Computed values

monoclinic Zr$_{3}$SiO$_{8}$ (No. 10) was studied in DFT (PBEsol), where its a-axis lattice constant equals 4.673 Å, its unit-cell parameter b equals 3.141 Å, its c equals 9.423 Å, its density equals 5.161 g cm⁻³, its average nearest-neighbor distance ⟨d$_{NN}$⟩ equals 1.956 Å and its lattice angle β of the conventional cell equals 91.49 degrees. Within DFT (PBEsol), zinc-blende SiGe (F-43m) (-0.8% biaxial strain in the (110) plane) (remark: without LO-TO splitting) is found to have a maximum zone-center phonon frequency (no LO-TO splitting) of 413 cm^-1. When Si0.5Ge0.5 (diamond-type random alloy, Fd-3m) is measured, the highest zone-centre phonon is 490 cm⁻¹ (film, 300 K, Raman scattering). trigonal NbMoN$_{2}$ (No. 156) (pressure: 4 GPa) was studied in DFT (PBEsol), where its DOS within ~0.2 eV of E$_{F}$ equals 0.604 states/eV per atom and its mean magnitude of the group velocity on the Fermi surface equals 3.134 10⁵ m/s. tetragonal Cr$_{8}$PdSi$_{2}$Sb$_{4}$ (No. 121) was studied in DFT (PBE), where its highest spin magnetic moment among all atomic sites equals 1.400 μ_B.